DFT results

Task: estimate the MACE-MPA-0 (machine-learned potential) result for CdSnO₃ (space group C2/m) (biaxial ε∥ = -3.6%, (001) plane).
Answer: energy relative to the unstrained cell 14.00 meV/atom and mean in-plane stress, positive in tension -3.802 GPa

Q: What does PBE+D3(BJ) give for rhombohedral LaAlO₃ (space group R3̄c) (biaxial ε∥ = +2%, (112̄0) plane)?
A: The hole mass (harmonic mean over directions) is 1.362 m_e.

When SiO2 (quartz, P3121) at ambient pressure is measured, a = 4.913, c = 5.405 Å (298 K). When SiO2 (α-quartz (low quartz), P3121) at ambient pressure is measured, the density is 2.65 g/cm³.
Q: What does DFT-PBEsol give for quartz (SiO₂) (space group P3₂21) (at 6 GPa)?
A: The lattice constant a is 4.713 Å, the lattice constant c is 5.280 Å, the density is 2.947 g/cm³, the mean distance to the nearest neighbour is 1.615 Å, the shortest distance from O to its first shell of neighbours is 1.615 Å and the longest distance from O to its first shell of neighbours is 1.623 Å.

Task: estimate the DFT-PBEsol result for Pd₇AuIn₄ (space group P6̄m2) (at 8 GPa).
Answer: lattice constant a 4.463 Å, lattice constant c 11.02 Å, density 12.24 g/cm³, mean distance to the nearest neighbour 2.632 Å and mean distance from the Pd site to its first shell of neighbours 2.858 Å

Q: What does MACE-MPA-0+D3(BJ) (machine-learned potential) give for Ga₂AlP₃ (space group P3m1) (biaxial ε∥ = +1.2%, (0001) plane) (remark: without LO-TO splitting)?
A: The highest zone-center phonon is 443 cm-1.

Task: estimate the DFT (r2SCAN) result for Li₂Cu₂WS₄ (space group I4̄2m).
Answer: density of states within about 0.2 eV of the Fermi level 0.795 states/eV per atom

Task: estimate the rigid-ion Morse (force field) result for Ba₂ZrTiO₆ (space group P4/mmm) (biaxial ε∥ = -1%, (110) plane).
Answer: energy relative to the unstrained cell 2.660 meV/atom and mean in-plane stress, positive in tension -3.167 GPa

Experimentally, YTaO4 (P2/c) has a volume of 12.22 Å³/atom (diffraction).
Q: What does SevenNet-l3i5+D3(BJ) (machine-learned potential) give for M-YTaO₄ (space group C2/c)?
A: The volume is 12 Å³/atom.

Task: estimate the PET-OMat-S (machine-learned potential) result for Y₆ScInN₈ (space group R3̄m).
Answer: lowest optical phonon at the zone centre (negative if imaginary) 52.49 cm⁻¹

Q: What does PET-OMAD-S (machine-learned potential) give for SrBiO₂I (space group Cmcm) (uniaxially strained by -1.5% along [100], zero transverse strain) (remark: without LO-TO splitting)?
A: The highest zone-center phonon is 511 cm-1.

Task: estimate the DFT (r2SCAN) result for a free-standing 2D crystal of NbSnSe₂Te₂ (remark: doubtful).
Answer: work function 5.0 eV

Q: What does hybrid DFT (HSE06) give for NiAlF5 (space group C2/m)?
A: The magnetic moment is 0.0 μB/atom.

Q: What does MACE-MPA-0 (machine-learned potential) give for Zr3CN2 (space group P-3m1)?
A: The elastic constant C44 is 174.7 GPa, the Poisson's ratio (Hill average) is 0.242, the longitudinal speed of sound in a polycrystal is 8.258 km/s, the transverse speed of sound in a polycrystal is 4.820 km/s and the elastic Debye temperature is 686.1 K.

Q: What does DFT-PBE give for RbNaBi₂O₄ (space group C2)?
A: The electron effective mass is 0.61 m_e.

Task: estimate the vdW-DF-C09 result for Si₇C₃Ge₄ (space group R3m).
Answer: density of states within about 0.4 eV of the Fermi level 0.138 states/eV per atom

Q: What does rev-vdW-DF2 give for AlBNAs (space group P3m1)?
A: The formation energy is -0.3 eV/atom.

Q: What does rSCAN give for rocksalt KBr (at 2 GPa)?
A: The hole mass (harmonic mean over directions) is 1.193 m_e.

Measurements on InGaP2 (R3m) find a band gap of 1.85 eV (CuPt-ordered, 298 K, ordered alloy, smallest gap observed).
Task: estimate the WC result for CuPt-type InGaP₂.
Answer: calculated band gap 0.6 eV

Q: What does DFT-PBE give for EuPd₂Ge₂ (space group P4/nmm) (biaxial ε∥ = +0.75%, (110) plane)?
A: The volume is 20 Å³/atom.

Q: What does PET-MAD-S 1.6 (machine-learned potential) give for CuSe (space group Fm3̄m) (remark: doubtful: it includes the strain energy of another functional's geometry)?
A: The energy relative to the P63/mmc structure is 91.87 meV/atom.

Task: estimate the DFT-PBEsol result for Ba₃Ti₂SnO₉ (space group Cmm2) (uniaxial strain ε = +1.2% along [010]).
Answer: volume 13 Å³/atom

Task: estimate the PET-OMat-S (machine-learned potential) result for Pb₂Si₃ (space group C2/m) (remark: without LO-TO splitting).
Answer: highest zone-center phonon 446 cm-1

Task: estimate the PET-MAD-S 1.6 (machine-learned potential) result for ScTaInC (space group P3̄m1) (P3m1 atomic arrangement with 0% mixed pairs).
Answer: volume 17 Å³/atom

Q: What does vdW-DF-cx give for AuAsSSe (space group R3m) (at 3 GPa) (remark: doubtful: the gap is so narrow that the bands may be inverted)?
A: The electron effective mass is 0.19 m_e.

Task: estimate the DFT-PBEsol result for LaScInN3 (space group Imm2) (on the lattice of YScInN3).
Answer: mean distance to the nearest neighbour 2.230 Å and mean distance from the La site to its 6 nearest neighbours 2.414 Å

Q: What does PET-OMAD-S (machine-learned potential) give for Ga₄SbAs₃ (space group P4̄3m) (uniaxial strain ε = -1.5% along [110])?
A: The volume is 24 Å³/atom.

Q: What does revTPSS give for SrPbAsI (space group Pmm2) (remark: doubtful: the gap is so narrow that the bands may be inverted)?
A: The electron effective mass is 0.77 m_e.

Task: estimate the DFT (r2SCAN) result for K₂VCrF₈ (space group P2/c).
Answer: largest spin moment on one atom 2.880 μB

Q: What does DFT-PBEsol give for Tl₂Te₅ (space group I4/m) (biaxial ε∥ = +1.6%, (110) plane)?
A: The volume is 34 Å³/atom.

Task: estimate the optB88-vdW result for Pb2SbAsTe5 (space group P3m1).
Answer: calculated smallest direct gap 0.324 eV

Task: estimate the SevenNet-0 (machine-learned potential) result for La2YAlO6 (space group C2/m).
Answer: shear modulus (Hill average) 46.49 GPa, Young's modulus (Hill average) 126.0 GPa, Poisson's ratio (Hill average) 0.355, longitudinal speed of sound in a polycrystal 5.845 km/s, transverse speed of sound in a polycrystal 2.769 km/s and elastic Debye temperature 390.4 K

Task: estimate the PET-OMAD-S (machine-learned potential) result for Pb3Ge7 (space group R3m).
Answer: formation energy 0.2 eV/atom